First-principles data

ordered Sc₀.₅Al₀.₅N (#166)
functional: GGA-PBEsol
remark: doubtful: it includes the strain energy of another functional's geometry
E_f: -1.63 eV/atom

Br₂MoP₂W (#187)
functional: r2SCAN+rVV10
D(E) averaged from about 0.2 eV below to about 0.2 eV above EF: 1.004 states/eV per atom

Cu₆Pt (#166)
functional: GFN1-xTB (tight binding)
remark: without LO-TO splitting
highest optical phonon frequency at Γ: 158 cm⁻¹

IrNi₂PdSi₄ (#6)
functional: SevenNet-0 (machine-learned potential)
remark: doubtful: it relaxed to a cell whose proportions differ from the given one's by over 8%
wavenumber of the lowest-lying optical phonon at the Brillouin zone centre (negative if imaginary): 82.12 cm⁻¹

Si₂TaZr (#26)
functional: PET-MAD-S 1.6 (machine-learned potential)
bulk modulus: 169 GPa

FeSi-type RuSi (P213)
functional: revPBE
Hill-averaged shear modulus GH: 100.1 GPa
Young's modulus (Voigt–Reuss–Hill average): 257.6 GPa
elastic stiffness constant C11: 288.8 GPa
elastic stiffness constant C12: 157.3 GPa
elastic stiffness constant C44: 132.7 GPa

AlGa₂N₃ (#9)
functional: HSE06@PBE
computed Eg: 3.59 eV
experimental value: AlGa2N3 (alloy, P63mc): band gap = 4.09 eV (film, photoluminescence peak)

γ-CuTi, 15 GPa
functional: LDA
cell volume per atom: 12.3 Å3/atom
experimental value: CuTi (P4/nmm) at ambient pressure: volume = 14.22 Å³/atom (diffraction)

PdPt₂RuSi₄ (#6)
functional: GGA-PBE
density ρ: 9.905 g/cc
⟨dNN⟩: 2.432 Å
lattice parameter a: 5.514 Å
unit cell dimension b: 3.511 Å
unit-cell parameter c: 6.148 Å
β angle of the conventional unit cell: 90.53 °

GaInSSe, ultrathin sheet
functional: BLYP
computed Eg^dir: 1.152 eV

O₃SZr₂ (#25), ε_biax = +2% in the (001) plane, all other strains zero
functional: GGA-PBE
computed Eg^dir: 2.052 eV

AlBiO₃ (#160)
functional: MACE-MPA-0 (machine-learned potential)
cell volume per atom: 11.7 Å3/atom

Ge₂Sc₂Te₅ (#164), +2% [11̄00] uniaxial strain
functional: HSEsol
computed Eg^dir: 1.036 eV

hcp Cd
functional: CHGNet 0.3.0 (machine-learned potential)
wavenumber of the lowest-lying optical phonon at the Brillouin zone centre (negative if imaginary): 19.99 cm⁻¹

Ca3AsBr3 (Pm-3m)
functional: GGA-PBEsol
remark: without LO-TO splitting
highest optical phonon frequency at Γ: 199 cm⁻¹

Fe₆Ru (#12), uniaxial ε_[010] = +3%, ε⊥ = 0
functional: LDA
computed Eg: 0.00 eV

Ge₃N₄ (#220)
functional: LDA
computed Eg^dir: 2.074 eV

Bi₄CdTe₇ (#164)
functional: HSE06@PBE
computed Eg: 0.64 eV

HfO₄Si (#187), ε_biax = -4.5% in the (0001) plane, all other strains zero
functional: r2SCAN+rVV10
effective mass of electrons: 0.69 m0

B₂Mo (#194)
functional: SCAN
D(E) averaged from about 0.4 eV below to about 0.4 eV above EF: 0.255 states/eV per atom

Br₆FeRu, ultrathin sheet, in-plane strain: -1.6%, biaxial
functional: GGA-PBEsol
remark: doubtful
workfunction: 5.70 eV

Be2YN2Cl (P-6m2)
functional: mBJ
computed Eg: 2.02 eV

AlNi₆Ru (#123), -0.8% [110] uniaxial strain
functional: SevenNet-0 (machine-learned potential)
strain energy per atom: 0.277 meV atom⁻¹
σ (uniaxial, tension positive): -0.959 GPa

Al₂CoNi (#65)
functional: rSCAN
D(E) averaged from about 0.2 eV below to about 0.2 eV above EF: 0.591 states/eV per atom